* NpPaLiO₆ (P3̄1c, no. 163): DFT (r2SCAN) formation enthalpy -3.20 eV per atom
* Zn₂IrNi₆ (C2/m, no. 12): DFT (r2SCAN) formation enthalpy -0.03 eV per atom
* AuZr₂Sb₃ (P4̄m2, no. 115): DFT (r2SCAN) formation enthalpy -0.62 eV per atom
* tantalum dioxyfluoride (TaO₂F) (Cc, no. 9): DFT (r2SCAN) formation enthalpy -3.25 eV per atom
* Ga₅CuTi₄ (P4/m, no. 83): DFT (r2SCAN) formation enthalpy -0.45 eV per atom
* Fe2Sb3As (Pm): DFT (r2SCAN) formation enthalpy 0.05 eV per atom
* SnSr₃As₄ (Pnma, no. 62): r2SCAN+rVV10 formation enthalpy -0.99 eV per atom
* Cu₄Mg₄La₅ (I4/m, no. 87): DFT (r2SCAN) formation enthalpy -0.10 eV per atom
* Sn₄AlAu₃Sr₂ (P4̄m2, no. 115): DFT (r2SCAN) formation enthalpy -0.54 eV per atom
* Pd₂RhY₆ (P2₁/c, no. 14): DFT (r2SCAN) formation enthalpy -0.59 eV per atom
* HfNa₂Te₂S (C2/m, no. 12): r2SCAN+rVV10 formation enthalpy -1.28 eV per atom
* Cs2InTiBr6 (C2/m): r2SCAN+U+rVV10 formation enthalpy -1.55 eV per atom
* Cu₂Pt₃Pd₂ (C2/m, no. 12): DFT (r2SCAN) formation enthalpy -0.06 eV per atom
* ordered Zr₂.₅Ti₀.₅Au (P4̄m2, no. 115): DFT (r2SCAN) formation enthalpy -0.36 eV per atom
* orthorhombic bismuth fluoride: DFT (r2SCAN) formation enthalpy -2.61 eV per atom [lab value: formation enthalpy = -899.6 kJ/mol (solution calorimetry)]
* Sn₂AlCa (I4/mmm, no. 139): DFT (r2SCAN) formation enthalpy -0.31 eV per atom